orthorhombic tridymite (SiO2) (space group C2221) by DFT-PBE → ΔHf -2.81 eV/atom; vs experiment: SiO2 (α): formation enthalpy -910.7 kJ/mol, or -3.146 eV/atom (single crystal, 298.15 K, calorimetry)
rhombohedral manganese phosphorus triselenide (MnPSe₃) (space group R3̄) by rev-vdW-DF2 (remark: not the ground state) → electronic density of states near the Fermi level (within about 0.2 eV) 0.420 states/eV per atom, degree of spin polarisation around EF 52.23 %, largest single-site spin moment (m_max) 4.015 Bohr magnetons; vs experiment: ordered moment 4.67 μB (for Mn, give or take 0.15, at 15 K, by neutron total scattering, on a powder)
CsTlP2S6 (space group Imm2) by DFT-PBEsol → average electron effective mass 0.74 m0
rhombohedral GeSb₂Se₂Te₂ (space group R3m) by DFT-HSE06 (remark: doubtful: the step to a band edge, which was taken from another method's bands, may not hold here) → computed energy gap 0.66 eV